Sc6As2S(110) surface in No. 12, 10.6 Å thick film | hybrid DFT (HSE06) | density of states within about 0.2 eV of the Fermi energy: 0.757 states/eV per atom
AgZnGa in I4mm, (100) surface, 12.1 Å film | PET-OMAD-S (machine-learned potential) | E_surf: 0.84 J m-2
MnSn4Te5 in No. 79 | DFT (r2SCAN) | ΔEf: -0.30 eV/atom
Mg2InN in No. 166, neutral magnesium antisite on the indium site, relative to the pure elements, supercell of 28 atoms | SOGGA (remark: doubtful: it includes the strain energy of another functional's geometry) | formation energy E_f: 0.16 eV
Eu(10-11) surface in No. 194, 11.6 Å thick film | PBEsol+U | workfunction: 2.70 eV [lab value: Eu (bcc, Im-3m): work function = 2.5 eV (photoemission)]
MgO, nickel on the magnesium site, 1 out of 27 | DFT (r2SCAN) | total magnetization of the cell: 2 μB | maximum local spin moment: 1.666 μB
ordered Hg0.4Zn0.6Se(100) surface in No. 44, 4.1 Å thick film | DFT (r2SCAN) | IP: 5.84 eV
SnPt2Se6 in No. 162, ultrathin sheet, 1-layer slab | mBEEF | CBM depth below vacuum: 4.32 eV
KTlS in P21/m | DFT (r2SCAN) | cell volume per atom: 31.8 Å³/atom
Mn4Pd8MgInBi2 in No. 12 | PBEsol+DMFT | largest long-lived d-shell local moment in the paramagnetic state: 3.984 μB | maximum instantaneous local moment of a d shell: 4.057 μB
In3Al3P2As4 in No. 156 | hybrid DFT (HSE06) | unit-cell edge length a: 4.112 angstrom | lattice parameter c: 20.24 angstrom
Cd5S2Te3 in Imm2, (100) surface, 8.8 Å film | DFT (r2SCAN) | CBM depth below vacuum: 3.88 eV
chalcopyrite CuBS2, selenium on the sulfur site, 1 out of 16 | hybrid DFT (HSE06) | calculated largest energy gap near the Fermi level: 2.742 eV | calculated energy of the lowest unoccupied state relative to the highest occupied state: 2.742 eV [lab value: undoped CuBS2 (I-42d): band gap = 3.61 eV (powder, UV-Vis diffuse reflectance)]
RhCo, (110)-oriented film, ~9 Å thick ({100} of the parent cubic lattice) | DFT (PBEsol) | magnetization M: 1.11 Bohr magnetons per atom
YWN3 in Cmcm, neutral W interstitial, 30-atom cell, from the pure elements | TM (remark: doubtful: it includes the strain energy of another functional's geometry) | formation energy E_f: 4.62 eV
SnGeBi4Te8 in No. 10, ultrathin sheet, 1-layer slab | DFT (r2SCAN) | CBM depth below vacuum: 4.17 eV